First-principles data

With DFT-PBE, we obtain for Sr4PdO6 (R-3c) a lowest optical phonon at the zone centre (negative if imaginary) of 77.38 cm⁻¹, a mean electronic relative permittivity of 4.977 and a long-wavelength refractive index (mean over directions) of 2.231.
Calculations on Ba2TiSnO6 (P4/mmm) with DFT-r2SCAN yield a lattice constant a of 5.744 Å, a lattice constant c of 4.079 Å, a density of 6.630 g/cm³, a mean distance to the nearest neighbour of 2.176 Å, a shortest distance from Ti to its first shell of neighbours of 1.980 Å and a longest distance from Ti to its first shell of neighbours of 2.039 Å.
With DFT-PBE, we obtain for YFeO3 (R3c) (remark: doubtful) a hole mass (harmonic mean over directions) of 2.239 m_e.
With PBE+U, we obtain for Eu3Ni6Ga2 (Im-3m) a volume of 17 Å³/atom.
Calculations on In2Al4NAs5 (P3m1) with PET-MAD-S 1.6 (machine-learned potential) yield a formation energy of -0.5 eV/atom.
Calculations on La3YO6 (P3m1) (-1% uniaxial deformation along [1-100]) with MACE-MPA-0 (machine-learned potential) yield an energy relative to the unstrained cell of 0.084 meV/atom and a uniaxial stress, positive in tension of -0.211 GPa.
Calculations on In8PAs7 (R3) with PET-OMat-S+D3(BJ) (machine-learned potential) yield a shear modulus (Hill average) of 25.37 GPa, a Young's modulus (Hill average) of 65.90 GPa, an elastic constant C11 of 88.62 GPa, an elastic constant C12 of 38.80 GPa, an elastic constant C13 of 37.43 GPa and an elastic constant C33 of 86.51 GPa.
With PET-OMat-S (machine-learned potential), we obtain for 2H-AlP (+1% uniaxial deformation along [11-20]) an energy relative to the unstrained cell of 0.809 meV/atom and a uniaxial stress, positive in tension of 1.226 GPa.
With HSE06@PBE, we obtain for Na5LiS6 (Amm2) (at 0.5 gigapascals) a computed smallest direct gap of 2.703 eV.
With LAK, we obtain for fcc Al an elastic constant C44 of 52.57 GPa. Experiment gives it a C44 of 28.3 GPa (fcc, single crystal).
With DFT-r2SCAN, we obtain for La3Ni2B2N3 (I4/mmm) (+1.2% isotropic strain within the (001) plane) a volume of 14 Å³/atom. When unstrained La3Ni2B2N3 (I4/mmm) is measured, the volume is 14.38 Å³/atom (diffraction).
Calculations on Zr6Fe8Cu15 (Fm-3m) with DFT-PBE yield a lattice constant a of 11.79 Å.
With DFT (LDA), we obtain for InGaAlP3 (P3m1) (+0.75% isotropic strain within the (11-20) plane) a computed smallest direct gap of 1.029 eV.
With DFT-r2SCAN, we obtain for Ce3Tl (Pm-3m) (+1% isotropic strain within the (001) plane) a computed band gap of 0.0 eV.
With PBE+D3, we obtain for Mg2ZnO3 (C2/m) (remark: doubtful: it includes the strain energy of another functional's geometry) an energy relative to the Immm order of 1.081 meV/atom.
With PBE+U, we obtain for CsRbCrF6 (Cmcm) a largest spin moment on one atom of 2.010 μB.
Calculations on BeZnS2 (P3m1) with DFT-PBEsol yield a static dielectric constant of 8.
Calculations on fergusonite YNbO4 (C2/c) (+2.25% uniaxial strain along [001], other dimensions held) with DFT-PBEsol yield a hole mass (harmonic mean over directions) of 1.677 m_e, an energy relative to the unstrained cell of 5.495 meV/atom and a uniaxial stress, positive in tension of 6.289 GPa.
Calculations on fluorite-type CoSi2 (at 6 gigapascals) with LAK yield a volume of 12 Å³/atom. In the lab, CoSi2 (Fm-3m) at ambient pressure shows a volume of 12.87 Å³/atom (diffraction).
Calculations on AlTaO4 (I4_1md) with HSEsol yield a computed smallest direct gap of 4.122 eV.
With DFT (LDA), we obtain for a nanosheet of Ga3Se2S (remark: doubtful) an ionization potential of 6.1 eV.
Calculations on Ag4Bi3Sb (P-6m2) with DFT-PBE yield a volume of 26 Å³/atom.
With DFT-PBE, we obtain for MnRuAs (P-62m) (-3% biaxial strain in the (0001) plane) a computed band gap of 0.0 eV.
Calculations on ordered Sn0.5Si0.5S2 (P3m1) with DFT-r2SCAN yield a hole mass (harmonic mean over directions) of 0.695 m_e.
Calculations on ordered PbZr0.5Ti0.5O3 (I4mm) with DFT-PBEsol yield a volume of 13 Å³/atom.
Calculations on TaNbW2 (F-43m) with rev-vdW-DF2 yield an elastic constant C44 of 65.65 GPa, a Poisson's ratio (Hill average) of 0.357, a longitudinal speed of sound in a polycrystal of 4.706 km/s, a transverse speed of sound in a polycrystal of 2.219 km/s and an elastic Debye temperature of 290.8 K.
Calculations on MnFe (P-6m2) with MEAM (force field) (remark: without LO-TO splitting) yield a highest zone-center phonon of 251 cm-1.
Calculations on ZrSi5N8 (Pm) with DFT-PBEsol yield a density of 3.553 g/cm³, a mean distance to the nearest neighbour of 1.753 Å, a lattice constant a of 7.775 Å, a lattice constant b of 2.987 Å, a lattice constant c of 7.822 Å and a β of the conventional cell of 117.8 °.
Calculations on Ba2HgB2O6 (R-3m) with HSE06@PBE yield a computed band gap of 3.3 eV.
Calculations on InGaNSb (P3m1) (+0.5% biaxial strain in the (0001) plane) with DFT-PBEsol yield a density of states within about 0.2 eV of the Fermi level of 0.210 states/eV per atom, an energy relative to the unstrained cell of 0.356 meV/atom and a mean in-plane stress, positive in tension of 0.631 GPa.
With DFT-PBEsol, we obtain for MnCoW2O8 (P2) (-0.75% uniaxial deformation along [001]) a volume of 11 Å³/atom.
Calculations on EuIr2Ga2 (P4/nmm) with PBE+U yield a lattice constant a of 4.316 Å and a lattice constant c of 10.35 Å.